First-principles data

We ran PET-MAD-S 1.6 (machine-learned potential) on orthorhombic KPbIClBr [Pmmm] and found that its B0 is 20 GPa.
We ran GFN1-xTB (tight binding) on orthorhombic ordered Si0.5Ge0.5 [Imm2] and found that its B0 is 77 GPa.
When HfSi2C3 [P3m1] is calculated with PET-MAD-S 1.6 (machine-learned potential), the B0 is 183 GPa.
When body-centered cubic potassium is calculated with revPBE, the B0 is 3 GPa. In experiments on K (Im-3m), the bulk modulus is 3.1 GPa (bcc, 298 K).
We ran GFN1-xTB (tight binding) on monoclinic Ga5AlN6 [Cm] and found that its B0 is 98 GPa.
When rock-salt vanadium carbide is calculated with PBE, the B0 is 309 GPa.
We ran PET-MAD-S 1.6 (machine-learned potential) on trigonal In2GaP2Sb [P3m1] and found that its B0 is 57 GPa.
When tetragonal InGa2PBi2 [I-4m2] is calculated with PET-MAD-S 1.6 (machine-learned potential), the B0 is 45 GPa.
When monoclinic YScAlN3 [C2/m] is calculated with PET-OMAD-S (machine-learned potential), the B0 is 177 GPa.
We ran PET-OMat-S+D3(BJ) (machine-learned potential) on In4Se3S [R3m] and found that its B0 is 25 GPa.
We ran WC on MgZnSe2 [Pmn21] and found that its B0 is 55 GPa.
We ran r2SCAN on wurtzite beryllium sulfide and found that its B0 is 97 GPa. When BeS (F-43m) is measured, the bulk modulus is 105 GPa.
When A15 Nb3Si is calculated with r2SCAN, the B0 is 189 GPa.
When rhombohedral GaAlSe3 [R-3] is calculated with LDA, the B0 is 80 GPa.
When rock-salt GeSe [Fm-3m] is calculated with PBE, the B0 is 59 GPa. Measurements on GeSe (Pnma) find a bulk modulus of 37.9 GPa.
When hexagonal aluminum phosphide [P63mc] (lattice fixed to that of AlAs) is calculated with RPBE+D3, the B0 is 50 GPa. Experimentally, unstrained AlP (F-43m) has a bulk modulus of 95 GPa.